formula & space group & case & method & theoretical band gap [eV] & lab value \\
\hline
tetragonal Li$_{2}$Cd$_{4}$BeSe$_{6}$ (lithium cadmium beryllium selenide) & I-4 & - & HSEsol & 1.35 & - \\
NaBaTaReO6 & P42/mmc & - & HSE06 & 2.43 & - \\
Sn4C & P6/m & - & r2SCAN & 0.00 & - \\
rhombohedral Cd$_{17}$Br$_{32}$ (cadmium bromide) & R-3 & - & HSE06 & 0.65 & - \\
cubic Mg$_{6}$HgO$_{8}$ (magnesium mercury oxide) & Fm-3m & - & HSE06 & 1.44 & - \\
monoclinic PdSiS$_{3}$ & C2/m & - & HSE06 & 2.31 & - \\
orthorhombic SrTi$_{3}$O$_{4}$ (strontium titanium oxide) & Ama2 & - & r2SCAN+U & 0.34 & - \\
orthorhombic Ba$_{2}$OTe & Cmcm & - & r2SCAN & 2.00 & Ba2OTe (P4/nmm): band gap 2.93 eV (single crystal, optical absorption edge) \\
orthorhombic Cu$_{4}$In$_{3}$Al$_{3}$Te$_{11}$ (copper indium aluminum telluride) & C222$_{1}$ & no spin & r2SCAN+rVV10 & 0.69 & - \\
cubic Cs-Rb-Au compound Cs$_{3}$RbAu$_{4}$ & Pm-3m & - & HSE06 & 2.11 & - \\
cubic Sc-Pd-Be compound ScPdBe$_{2}$ & Fm-3m & - & r2SCAN & 0.00 & - \\
tetragonal Ba$_{2}$Zn$_{2}$Be$_{2}$Mn$_{2}$As$_{2}$Te$_{5}$ & I-4m2 & - & r2SCAN+rVV10 & 0.76 & - \\
cubic Ti-Fe-Zn compound TiFeZn$_{2}$ & F-43m & - & r2SCAN & 0.00 & - \\
monoclinic SrSiF$_{6}$·2H$_{2}$O & C2/m & - & HSE06 & 8.02 & - \\
rhombohedral zinc titanium nitride (ZnTiN$_{2}$) & R-3m & - & r2SCAN & 0.81 & - \\
orthorhombic Sr$_{2}$Mg$_{3}$S$_{5}$ (strontium magnesium sulfide) & Pmn2$_{1}$ & - & r2SCAN & 2.64 & - \\